K₂HgCl₄ in C2/m by DD-r2SCANH => theoretical band gap 5.47 eV
Y₃AlN in Pm3̄m, on the lattice of Sc3AlN by OFR2 => theoretical band gap 0.00 eV
V₃RuN in Pm3̄m by HSE12s => theoretical band gap 0.00 eV
MgTlBiCl₆ in P312, +2.4% biaxial strain in the (11-20) plane, other dimensions held by HSE06 hybrid DFT => theoretical band gap 4.64 eV
Y₃LuO₈ in Cm by HSE06 hybrid DFT => theoretical band gap 5.83 eV
AgAu₂Cu₂ in C2/m by r2SCAN+SOC => theoretical band gap 0.00 eV
Sr2CaBN3 in P4/mmm by r2SCAN meta-GGA => theoretical band gap 1.23 eV
Zr₂SnSe₆ in P3̄m1 by HSE06+D3(BJ) => theoretical band gap 0.68 eV
Fe₂Co in P3̄m1 by GGA-PBEsol => theoretical band gap 0.00 eV
Zn₂AlGa₃O₈ in R3̄m by M06-SX => theoretical band gap 5.18 eV
ScNi₄Cu in F4̄3m, at 6 GPa by HSE06 hybrid DFT => theoretical band gap 0.00 eV
ScInAl2N4 in P-4m2, +1.6% biaxial strain in the (001) plane by SCAN => theoretical band gap 2.35 eV
PdAu2Zn2 in R-3m, -1.5% biaxial strain in the (0001) plane, other dimensions held by HSE06 hybrid DFT => theoretical band gap 0.00 eV
Cu2Sb-type MnAlGe, +1% biaxial strain in the (110) plane by HSE06 hybrid DFT => theoretical band gap 0.00 eV [experimental value: unstrained MnAlGe (P4/nmm): band gap = 0 eV (metallic, no gap)]
AgCu₈ in I4/mmm, +2.4% biaxial strain in the (001) plane by r2SCAN meta-GGA => theoretical band gap 0.00 eV
CaO in Pm3̄m by SCAN => theoretical band gap 3.31 eV [experimental value: CaO (NaCl type, Fm-3m): band gap = 7.0 eV (approximate value)]
Mn₂Al₂Ge in P3̄m1 by HSE06 hybrid DFT => theoretical band gap 0.00 eV
Sr₄ZnTl in P4/mmm by HSE06 hybrid DFT => theoretical band gap 0.00 eV
VPt₄ in I4/m by AM05 => theoretical band gap 0.00 eV
Ga₄N₃P in P4̄3m by r2SCAN meta-GGA (remark: doubtful: the gap is so narrow that the bands may be crossed or inverted) => theoretical band gap 0.13 eV
KB2NbO6 in R-3 by TASK => theoretical band gap 3.73 eV
PbGeP₂ in I4̄2d by HSEsol => theoretical band gap 0.23 eV
Ba₃Al₃Ge₂SbO₁₄ in P321 by HSE06 hybrid DFT => theoretical band gap 5.48 eV
Na2InGaS4 in I-4 by HSE06 hybrid DFT => theoretical band gap 3.40 eV
Zr₅Mo in C2/m, +2.4% biaxial strain in the (001) plane by optB88-vdW => theoretical band gap 0.00 eV
Y₂Pd₄SnSi₃ in Amm2 by HSE06 hybrid DFT => theoretical band gap 0.00 eV
CsNaZrF6 in P312 by HSE06 hybrid DFT => theoretical band gap 9.04 eV
WRuIr₂ in I4/mmm by DFT-LDA => theoretical band gap 0.00 eV
Ba₂Zn₄Al₂SiGe in Amm2 by GGA-PBEsol => theoretical band gap 0.00 eV
MgZnO₂ in P4/mmm, +1% uniaxial strain along [110] by revTPSS => theoretical band gap 1.56 eV [experimental value: MgZnO2 (alloy, P63mc): band gap = 4.5 eV (film)]
wolframite-type NiMoO₄, -3% biaxial strain in the (001) plane by r2SCAN meta-GGA (remark: not the ground state) => theoretical band gap 0.96 eV [experimental value: unstrained NiMoO4 (P2/c): band gap = 1.7 eV (polycrystal, 295 K, optical reflectance edge)]
arsenopyrite-type FeAsTe, -2% uniaxial strain along [010] by HISS => theoretical band gap 1.81 eV